Simulation summary

compound  symmetry  method  V/N [A^3/atom]  lab value
triclinic K4(S4)(SH)2  P1  r²SCAN+rVV10  26  -
trigonal Hf2Au2N  P-3m1  r2SCAN meta-GGA  16  -
triclinic Y2HgMn4Te4O24  P1  r²SCAN+U  12  -
tetragonal Ti4WN5  I4/m  r2SCAN meta-GGA  10  -
Ti3TaIr2O  Fd-3m  r2SCAN meta-GGA  14  -
Na8Au2Te5Cl30  P-1  r²SCAN+rVV10  27  -
hexagonal Ca6Cu6BiP5  P-62m  r²SCANh  19  -
K2SnO2  P-1  r2SCAN meta-GGA  22  -
CaPo  P63/mmc  HSE06 hybrid DFT  35  -
Pb2P2S6  P21/c  r2SCAN meta-GGA  24  -
cubic PaAuIn  F-43m  r2SCAN meta-GGA  26  -
trigonal BiCuP2Se6  P-31c  HSE06+D3  23  volume = 24.57 Å³/atom (293 K, diffraction)
monoclinic LiNi8Ga3O16  Pm  r2SCAN meta-GGA  10  -
tetragonal Hg4Be3SnTe8  P-4  r²SCAN+rVV10  31  -
orthorhombic Cd2ZnBeSe4  Pmn2_1  r2SCAN meta-GGA  24  -
monoclinic Sc6SbSe3  P2_1/m  r2SCAN meta-GGA  22  -
La3Ga3Al2HfO14  P321  r2SCAN meta-GGA  13  -
Na2CuSbS4  I-4  HSE06 hybrid DFT  25  -
orthorhombic Ba11Ga9C60  Amm2  r²SCAN+rVV10  15  -
trigonal ScV2O4  P3_1  r2SCAN meta-GGA  11  -
rhombohedral RbYSe2  R-3m  r2SCAN meta-GGA  31  -
triclinic Ba4Sr12LaAsS16  P-1  r²SCAN+rVV10  29  -
orthorhombic LaB3C3  Cmme  r2SCAN meta-GGA  12  -
monoclinic Ag3Cd2ScSn12Te18  P2/m  r2SCAN meta-GGA  30  -